Simulation summary

Calculations on Ge3Sn3Pb2 in No. 5 with DFT-r2SCAN yield a Sn–neighbour distance averaged over the 4 closest atoms of 2.790 Å and a Pb–neighbour distance averaged over the 4 closest atoms of 2.831 Å.
With DFT-HSE06, we obtain for InAlSbAs in No. 156 a cell length a of 4.329 Å, a unit cell dimension c of 7.104 Å, a mass per unit volume of 4.874 g/cc, an average nearest-neighbour interatomic distance of 2.564 Å and a closest atom–atom distance of 2.471 Å.
With DFT-r2SCAN, we obtain for a neutral Na-on-Tl antisite in Fr2NaTlCl6 in Fm-3m (40-atom cell) (remark: doubtful: the cell's symmetry or starting geometry may have kept it from a lower structure) a computed HOMO-LUMO energy gap ΔE_HL of 0.000 eV.
With MACE-MPA-0+D3(BJ) (machine-learned potential), we obtain for Ba2Zr3O8(1 1 0) surface in No. 12 (11.5-Å-thick slab) a surface energy σ of 0.94 J/m2.
With r²SCAN+rVV10, we obtain for MgZnTe2 in No. 122 an atomic volume of 30.7 Å³/atom.
With DFT-r2SCAN, we obtain for a (010)-cut slab of Ba3Au4 (thickness ~12 Å, Ni replacing the outermost Au atoms) a net spin moment of 0.03 μB per atom.
Calculations on the (110) surface of Cs2RbScF6 in Fm-3m (13.2 Å film) with DFT-PBEsol yield a VBM depth below vacuum of 7.10 eV.
Calculations on SrFeB(1 0 0) surface in No. 129 (3.7-Å-thick slab) with DFT-r2SCAN (remark: doubtful) yield a work function φ of 3.34 eV.
Calculations on the point defect V_Ti[0] (11-fold site) in Ti2Si in No. 157 (calculated in a cell of 27 atoms) with DFT-HSE06 yield a mean density of states in a window of roughly ±0.4 eV centred on E_F of 0.554 states/eV per atom.
Calculations on a (001)-cut slab of Nb3WMo2 (≈14-Å-thick layer, film plane {110} in the underlying cubic frame) with MS0 yield a computed E_gap of 0.00 eV.
With HSE06+D3(BJ), we obtain for the point defect V_Se[0] (site 4 of 5) in PtSeTe in No. 156 (45-atom host supercell, chemical potentials taken from the elemental phases) (remark: doubtful: it includes the strain energy of another functional's geometry) a formation energy E_f of 2.27 eV.
With r²SCAN+rVV10, we obtain for the point defect V_C[0] (3-fold site) in PbC4O4 in No. 141 (calculated in a cell of 36 atoms) a total magnetic moment per cell of 2 μB and a largest local magnetic moment (spin contribution) of 0.685 μB.
With DFT-r2SCAN, we obtain for the point defect Cr_Co in FeCo2InN in No. 10 (site fraction 1/12) a cell length a of 3.819 Å, a b of 3.899 Å, a unit cell dimension c of 3.882 Å, an average nearest-neighbor distance at the 2-coordinate dopant site of 1.999 Å and a relative change in mean atomic volume of 1.239 %.
With DFT (LDA), we obtain for a neutral W vacancy (site 2 of 2) in NbW3Si8 in P4/mmm (48-atom cell, from the pure elements) (remark: doubtful: it includes the strain energy of another functional's geometry) a formation energy E_f of 3.79 eV.
With DFT-HSE06, we obtain for SrCuGaSi2(1 0 0) surface in No. 119 (4.3-Å-thick slab) (remark: doubtful: it includes the strain energy of another functional's geometry) a surface energy σ of 0.89 J/m2.
With DFT-r2SCAN, we obtain for the (110) surface of In2SbTe in P4/mmm (9.1 Å film) a mean density of states in a window of roughly ±0.2 eV centred on E_F of 0.324 states/eV per atom.
Calculations on the (100) surface of TaPt in Pmma (11.5 Å film) with r²SCAN+rVV10 yield a surface energy σ of 2.76 J/m2.
With r²SCAN+rVV10, we obtain for the (100) surface of orthorhombic LuFeO3 in Pnma (5.5 Å film) a CBM depth below vacuum of 4.14 eV.
Calculations on TaSiGe in No. 151 with PET-OMat-S (machine-learned potential) yield an atomic volume of 15.6 Å³/atom.
With PET-OMat-S (machine-learned potential), we obtain for the point defect V_Pt[0] (site 1 of 2) in Fe4Pt3Ni9 in No. 65 (32-atom host supercell, chemical potentials taken from the elemental phases) a formation energy E_f of 2.21 eV.
With PET-MAD-S 1.6 (machine-learned potential), we obtain for ZrNb2N in No. 129 a heat of formation of -0.95 eV/atom.
With AK13, we obtain for BaNb2O6 in C2/m a computed largest gap near E_F of 3.832 eV and a computed HOMO-LUMO energy gap ΔE_HL of 3.832 eV. As measured, BaNb2O6 (C2221) has a band gap of 3.84 eV (powder, diffuse reflectance).
With r²SCAN+D3(BJ)-ATM, we obtain for a neutral Li interstitial in RbHg2F5 in Immm (32-atom cell, from the pure elements) a formation energy E_f of -3.18 eV.
Calculations on Mg3Y3PtCu2 in No. 189 with rSCAN yield a computed E_gap of 0.00 eV.
With SG4, we obtain for PbGeTe6 in P4/mmm a computed E_gap of 0.00 eV.
Calculations on Pt4Ag in No. 166 with DFT-PBEsol yield an atomic volume of 15.3 Å³/atom.
With r²SCAN+D3(BJ)-ATM, we obtain for Sn substituting for Al (site 2 of 8) in Zr3NbAl12 in P4mm (1 in 24) a mean density of states in a window of roughly ±0.4 eV centred on E_F of 0.305 states/eV per atom.
With DFT-r2SCAN, we obtain for the point defect V_As[0] (site 3 of 3) in Al4PAs3 in No. 6 (32-atom host supercell, chemical potentials taken from the elemental phases) a formation energy E_f of 4.56 eV.
Calculations on the point defect Cu_Ag in Y5Rh2Ag in No. 69 (site fraction 1/4) with DFT-HSE06 yield a mean density of states in a window of roughly ±0.4 eV centred on E_F of 0.709 states/eV per atom.
With BEEF-vdW, we obtain for Pu4BiSb3 in No. 221 a heat of formation of -0.68 eV/atom.
With MACE-MPA-0 (machine-learned potential), we obtain for NaPbIrH6(1 1 0) surface in No. 216 (7.8-Å-thick slab) a surface energy σ of 0.24 J/m2.
With DFT-r2SCAN, we obtain for Ta2WMo6(0 0 1) surface in No. 12 (9.8-Å-thick slab) a mean density of states in a window of roughly ±0.2 eV centred on E_F of 0.750 states/eV per atom.